Calculated properties

Within SCAN, GaKTe₂ (space group I4/mcm, #140) is found to have a hole effective mass (harmonic mean over directions) of 0.601 m_0.
GaNbNi₆ (space group P4/mmm, #123) was studied in MACE-MPA-0 (machine-learned potential) (remark: without LO-TO splitting), where its top zone-centre optical mode equals 254 cm^-1.
SrLa2TiO6 (space group C2/m) was studied in hybrid DFT (HSE06), where its mass per unit volume equals 5.851 g/cc, its nearest-neighbor distance averaged over all atoms equals 2.090 Å, its unit-cell parameter a equals 10.03 Å, its b-axis length equals 5.797 Å, its lattice parameter c equals 5.842 Å and its β (conventional cell) equals 121.7 deg.
Within DSH+SOC, Al₃Ga₃S₃Se₂Te (space group P31m, #157) (-2% equibiaxial strain in (0001)) is found to have a calculated E_gap of 2.10 eV.
Within SevenNet-0 (machine-learned potential), Ba₃O₉SnTi₂ (space group P3̄m1, #164) is found to have a volume per atom of 13.6 Å³/atom.
MgNZr₃ (space group Pm3̄m, #221) (in the MgTi₃N lattice) was studied in HISS+SOC, where its calculated E_gap equals 0.00 eV.
Within MACE-MPA-0 (machine-learned potential), NbRh₃V₂ (space group P4/mmm, #123) is found to have a Hill-averaged shear modulus GH of 91.50 GPa, an aggregate Young's modulus Y (VRH) of 241.4 GPa, an elastic stiffness constant C11 of 378.8 GPa, an elastic stiffness constant C12 of 104.7 GPa, an elastic stiffness constant C13 of 165.3 GPa and an elastic stiffness constant C33 of 381.1 GPa.
Within AK13, RbMgCl3 (space group Pm-3m) (-1% biaxial strain in the (110) plane) is found to have a calculated E_gap of 6.79 eV.
Within HISS+SOC, CGe₃Pb₃Sn (space group P3m1, #156) is found to have a calculated E_gap of 0.00 eV.
AgIn₃La (space group I4mm, #107) was studied in DFT (PBEsol), where its electrical resistivity at 300 K equals 25.6 μΩ-cm.
Within DFT (r2SCAN), Er₂O₂Sb (space group I4/mmm, #139) is found to have a calculated E_gap of 0.00 eV.
Within DFT (LDA), AuCuHgGeS4 (space group I-4) is found to have a formation energy per atom of -0.30 eV atom⁻¹.
BaNi3Li2 (space group P6/mmm) was studied in DFT (r2SCAN), where its electrical resistivity at 300 K equals 30.9 μΩ-cm.
Fe₂O₇Sb₂ (space group C2/m, #12) was studied in DFT (PBEsol) (remark: not the ground state; without LO-TO splitting), where its top zone-centre optical mode equals 803 cm^-1.
LaNiSb (space group P6₃/mmc, #194) was studied in hybrid DFT (HSE06), where its calculated E_gap equals 0.00 eV.
Nb3CrMo4 (space group P4/mmm) (on the lattice of Nb3TiMo4) was studied in DFT (PBEsol), where its DOS within ~0.2 eV of EF equals 0.583 states/eV per atom.
Within DFT (PBEsol), BPSi₂ (space group I4̄2d, #122) (external pressure of 8 GPa) is found to have a volume per atom of 14.3 Å³/atom.
Within vdW-DF3-opt2, YSc4InN6 (space group Pmmm) is found to have a formation energy per atom of -1.71 eV atom⁻¹.
wurtzite CdTe (external pressure of 2 GPa) was studied in PET-OMAD-S (machine-learned potential) (remark: without LO-TO splitting), where its top zone-centre optical mode equals 158 cm^-1. As measured, CdTe (F-43m) at ambient pressure has a highest zone-centre phonon of 141 cm⁻¹ (Raman scattering).
Within WC, Al₂As₃In₅P₄ (space group R3m, #160) (+2.4% equibiaxial strain in (0001)) is found to have a calculated E_gap of 0.42 eV.
Al₃NiRh₂ (space group P4/mmm, #123) was studied in mBEEF, where its DOS within ~0.2 eV of EF equals 0.384 states/eV per atom.
Within MS-PBEl, GeMoSi₃V (space group Cm, #8) is found to have a DOS within ~0.4 eV of EF of 0.335 states/eV per atom.
GeLaZr (space group P4/nmm, #129) was studied in PET-OMat-S (machine-learned potential), where its elastic stiffness constant C44 equals 11.83 GPa, its ν_VRH equals 0.350, its aggregate compressional wave velocity VP equals 3.502 km s⁻¹, its isotropic aggregate VS equals 1.681 km s⁻¹ and its Debye temperature from elastic wave velocities equals 190.3 K.
Within DFT (PBEsol), AgNa₃O₂ (space group Ibam, #72) (remark: without LO-TO splitting) is found to have a top zone-centre optical mode of 478 cm^-1.
Within HISS, Al2Se2Te (space group Immm) is found to have a calculated minimum direct energy gap of 1.169 eV.
Within vdW-DF-cx, LaRuSn₃ (space group I4mm, #107) is found to have a calculated E_gap of 0.00 eV. In the lab, LaRuSn3 (Pr3Rh4Sn13 type, Pm-3n) shows a band gap of 0 eV (a metal, no gap).
K₂LiSb (space group F4̄3m, #216) was studied in vdW-DF-cx, where its conduction-band effective mass equals 0.14 m_0.
CSi3 (space group P3m1) was studied in DFT (PBEsol), where its DOS within ~0.2 eV of EF equals 0.250 states/eV per atom and its average Fermi velocity equals 5.555 10⁵ m/s.
Within r2SCAN+D3(BJ), ordered HfS₁.₅Te₀.₅ (space group Pm, #6) is found to have a min. optical phonon freq. at Γ (imag. as negative) of 61.36 cm^-1.
O₆SbYZn₂ (space group R3, #146) was studied in AM05, where its calculated minimum direct energy gap equals 2.412 eV.
CdCsP (space group P6̄m2, #187) was studied in DFT (r2SCAN), where its formation energy per atom equals -0.45 eV atom⁻¹.
Within DFT (PBEsol), K2Ca2SbBi (space group P4mm) is found to have a hole effective mass (harmonic mean over directions) of 2.283 m_0, a Hill-averaged shear modulus GH of 9.39 GPa, an aggregate Young's modulus Y (VRH) of 24.14 GPa, an elastic stiffness constant C11 of 37.30 GPa and an elastic stiffness constant C12 of 4.01 GPa.